Computed values

r²SCAN run on Sr₁₆Ca₈NiTi₂₃O₇₂ (P4/mmm, #123) finished: cell volume per atom = 12 Å³ per atom
OFR2 run on Fe₃ZnC (Pm-3m, #221) finished: cell volume per atom = 10 Å³ per atom
r²SCAN run on FeCoB₂ (Pmc2₁, #26) finished: cell volume per atom = 8 Å³ per atom
r²SCAN run on PdSn₄ (P3₁21, #152) finished: cell volume per atom = 24 Å³ per atom [experiment: PdSn4 (Aea2): volume 23.55 Å³/atom (diffraction)]
r²SCAN run on MgPd₂Pb (Fm-3m, #225) finished: cell volume per atom = 18 Å³ per atom
r²SCAN run on CuAl₃O₆ (R3, #146) finished: cell volume per atom = 9 Å³ per atom
r2SCAN+rVV10 run on KGaO₂ (R-3m, #166) finished: cell volume per atom = 12 Å³ per atom [experiment: KGaO2 (Pbca): volume 15.07 Å³/atom (diffraction)]
r²SCAN run on NaLiWO₄ (P4₁22, #91) finished: cell volume per atom = 12 Å³ per atom
r²SCAN run on Mn₃GaC (Cmcm, #63) finished: cell volume per atom = 12 Å³ per atom [experiment: Mn3GaC (Pm-3m): volume 11.83 Å³/atom (diffraction)]
r²SCAN run on GeF₂ (P2₁2₁2₁, #19) finished: cell volume per atom = 16 Å³ per atom [experiment: volume 16.73 Å³/atom (diffraction)]
HSE06 run on SrLaMgFeO5 (P4mm) finished: cell volume per atom = 13 Å³ per atom
r²SCAN run on Ca2Cu2Ga (Immm) finished: cell volume per atom = 20 Å³ per atom